DFT-PBEsol predicts that TlSe-type TlInSe2 has a polycrystalline shear modulus G of 14.9 GPa, a Young's modulus (isotropic average) of 38.4 GPa, an isotropic Poisson ratio ν of 0.287, a stiffness matrix element C11 of 46.3 GPa, a stiffness matrix element C12 of 18.0 GPa and a stiffness matrix element C13 of 17.5 GPa. As measured, it has a C11 of 42.11 GPa (single crystal, ultrasonic pulse-echo overlap), a C12 of 12.59 GPa (single crystal, ultrasonic pulse-echo overlap) and a C13 of 8.93 GPa (single crystal, ultrasonic pulse-echo overlap). BLYP predicts that α-AgGaO2 [#166] has a polycrystalline shear modulus G of 46.8 GPa, a Young's modulus (isotropic average) of 125 GPa, an isotropic Poisson ratio ν of 0.331, a stiffness matrix element C11 of 199 GPa, a stiffness matrix element C12 of 77.5 GPa and a stiffness matrix element C13 of 57.5 GPa. optB86b-vdW predicts that 1T-SnS2 has a polycrystalline shear modulus G of 21.7 GPa, a Young's modulus (isotropic average) of 53.8 GPa, an isotropic Poisson ratio ν of 0.237, a stiffness matrix element C11 of 122 GPa, a stiffness matrix element C12 of 32.3 GPa and a stiffness matrix element C13 of 13.1 GPa. hybrid DFT (HSE06) predicts that BaMgF4 [Cmc21] has a polycrystalline shear modulus G of 31.4 GPa, a Young's modulus (isotropic average) of 80.4 GPa, an isotropic Poisson ratio ν of 0.280, a stiffness matrix element C11 of 134 GPa, a stiffness matrix element C12 of 35.2 GPa and a stiffness matrix element C13 of 66.3 GPa. When BaMgF4 (Cmc21) is measured, the shear modulus is 33.18 GPa (orthorhombic, 293 K, Hill average of measured single-crystal constants, ultrasonic pulse) and the Poisson's ratio is 0.269 (orthorhombic, 293 K, Hill average of single-crystal constants, ultrasonic pulse). rev-vdW-DF2 predicts that cubic PrRu4P12 [#204] has a polycrystalline shear modulus G of 102 GPa, a Young's modulus (isotropic average) of 255 GPa, an isotropic Poisson ratio ν of 0.245, a stiffness matrix element C11 of 302 GPa, a stiffness matrix element C12 of 98.5 GPa and a stiffness matrix element C13 of 98.5 GPa. optB88-vdW gives tetragonal CeRu2Si2 [#139] a polycrystalline shear modulus G of 73.8 GPa, a Young's modulus (isotropic average) of 189 GPa, an isotropic Poisson ratio ν of 0.281, a stiffness matrix element C11 of 243 GPa, a stiffness matrix element C12 of 138 GPa and a stiffness matrix element C13 of 83.7 GPa. As measured, it has a C11 of 214.5 GPa (tetragonal ThCr2Si2-type, 300 K, elastic constants reported in earlier work), a C12 of 67 GPa (tetragonal ThCr2Si2-type, 300 K, elastic constants reported in earlier work) and a C13 of 80.6 GPa (tetragonal ThCr2Si2-type, 300 K, elastic constants reported in earlier work). r²SCAN0 gives KPb2Cl5 [P21/c] (remark: it relaxed far from the starting structure) a polycrystalline shear modulus G of 12.3 GPa, a Young's modulus (isotropic average) of 31.6 GPa, an isotropic Poisson ratio ν of 0.283, a stiffness matrix element C11 of 44.9 GPa, a stiffness matrix element C12 of 17.1 GPa and a stiffness matrix element C13 of 20.2 GPa. Experiment gives it a shear modulus of 11 GPa (G44, approximate) and a Young's modulus of 24.9 GPa (E2, approximate). DFT-PBE predicts that A15 Nb3Sn has a polycrystalline shear modulus G of 30.1 GPa, a Young's modulus (isotropic average) of 85.2 GPa, an isotropic Poisson ratio ν of 0.413, a stiffness matrix element C11 of 214 GPa, a stiffness matrix element C12 of 139 GPa and a stiffness matrix element C13 of 139 GPa. In experiments on it, the Young's modulus is 130 GPa (A15, polycrystal, 300 K, reacted layer, about 1-2 at.% Cu, slightly Sn-poor, vibrating reed), the C11 is 253.8 GPa (single crystal, 300 K, 24.5 at.% Sn, ultrasonic) and the C12 is 112.4 GPa (single crystal, 300 K, 24.5 at.% Sn, ultrasonic).